{"formula": "TiIrCuIn", "sg": "F-43m", "case": "-1.6% (111) biaxial strain", "xc": "PBEsol", "volume [Å³ per atom]": 15.1}
{"formula": "cesium uranate (Cs2UO4)", "sg": "I4/mmm", "xc": "r²SCAN+D4", "static dielectric constant": 11.8}
{"formula": "Hf3TaAl2C2", "sg": "P3m1", "xc": "PET-OMAD-S (machine-learned potential)", "volume [Å³ per atom]": 15.7}
{"formula": "Hf5Fe4Al", "sg": "P4/mmm", "xc": "r2SCAN", "remark": "doubtful", "volume [Å³ per atom]": 16.2}
{"formula": "NaMg5", "sg": "P6/mmm", "case": "in the unit cell of SrMg5", "xc": "HSE06", "theoretical band gap [eV]": 0.00}
{"formula": "Rb2PdO2", "sg": "Immm", "xc": "LDA", "lowest optical phonon at the zone centre (negative if imaginary) [cm⁻¹]": 73.63}
{"formula": "cubic CaSiO3 perovskite", "sg": "Pm-3m", "case": "at 9 GPa", "xc": "AM05", "theoretical smallest direct gap [eV]": 5.582}
{"formula": "La2TiGeO7", "sg": "Cmc21", "case": "[001]–[100] shear strain: +3%", "xc": "r2SCAN", "remark": "doubtful", "hole mass (harmonic mean over directions) [m_e]": 4.674}
{"formula": "InAl4As4Sb", "sg": "I-4m2", "xc": "HSE06", "theoretical band gap [eV]": 1.62}
{"formula": "HgAt2", "sg": "I-42d", "xc": "LDA", "elastic constant C13 [GPa]": 12.13, "elastic constant C33 [GPa]": 18.54, "elastic constant C44 [GPa]": 9.49, "Poisson's ratio (Hill average)": 0.307, "longitudinal speed of sound in a polycrystal [km/s]": 1.665, "transverse speed of sound in a polycrystal [km/s]": 0.879}
{"formula": "AuAlGeSe4", "sg": "I-4", "xc": "MS2", "formation energy [eV per atom]": -0.41}
{"formula": "CaCu3Si2", "sg": "P6/mmm", "xc": "r2SCAN", "density of states within about 0.2 eV of the Fermi level [states/eV per atom]": 0.344}
{"formula": "Rh2ZnAuBi8", "sg": "I4/mmm", "xc": "HSE06", "formation energy [eV per atom]": -0.15}
{"formula": "SrTa2O6", "sg": "P4/mmm", "case": "+2% biaxial strain in the (001) plane", "xc": "PBEsol", "volume [Å³ per atom]": 14.1, "experiment": "unstrained SrTa2O6 (Pnma): volume = 13.12 Å³/atom (diffraction)"}
{"formula": "osmium tetroxide (OsO4)", "sg": "I-42m", "xc": "HSE06+D3", "volume [Å³ per atom]": 17.7, "experiment": "OsO4 (C2): volume = 16.43 Å³/atom (diffraction)"}
{"formula": "CsPbBr3", "sg": "Cmcm", "case": "+2% uniaxial strain along [100], other dimensions held", "xc": "N12", "energy relative to the unstrained cell [meV/atom]": 0.948, "uniaxial stress, positive in tension [GPa]": 0.542}
{"formula": "Hg2SnSTeSe", "sg": "Cmcm", "xc": "PET-OMat-S (machine-learned potential)", "remark": "without LO-TO splitting", "highest zone-center phonon [cm⁻¹]": 144}
{"formula": "Pb3Zn2S2Te3", "sg": "Imm2", "xc": "HISS", "theoretical band gap [eV]": 0.60}
{"formula": "MnPtPd2", "sg": "P4/mmm", "xc": "HSE03", "magnetic moment [μB per atom]": 1.28}
{"formula": "NbOBrI2", "sg": "C2/m", "xc": "HSE06+D3(BJ)", "theoretical band gap [eV]": 1.42}
{"formula": "GaAl4P4As", "sg": "R3m", "case": "in the unit cell of GaAl4P4Sb", "xc": "mTASK", "theoretical band gap [eV]": 2.71}
{"formula": "gupeiite (triiron silicide)", "case": "uniaxial [001] strain of +2.4%", "xc": "LDA", "density of states within about 0.2 eV of the Fermi level [states/eV per atom]": 1.103, "mean Fermi velocity [10⁵ m/s]": 1.679, "spin polarisation near the Fermi level [%]": 35.68, "largest spin moment on one atom [μB]": 2.335, "experiment": "unstrained Fe3Si (Fm-3m): ordered moment = 1.2 μB (for Fe)"}
{"formula": "YLuCr2O8", "sg": "I-4m2", "case": "spins alternating (001) planes", "xc": "WC", "remark": "doubtful: it includes the strain energy of another functional's geometry", "energy relative to the ferromagnetic start [meV per Cr atom]": 36.69}
{"formula": "Na2BePbP2", "sg": "P3m1", "case": "-1% (0001) biaxial strain", "xc": "HSE06", "lattice constant a [Å]": 3.765, "lattice constant c [Å]": 10.52, "density [g/cm³]": 4.169, "mean distance to the nearest neighbour [Å]": 2.581, "shortest distance from Pb to its first shell of neighbours [Å]": 2.608, "longest distance from Pb to its first shell of neighbours [Å]": 2.608}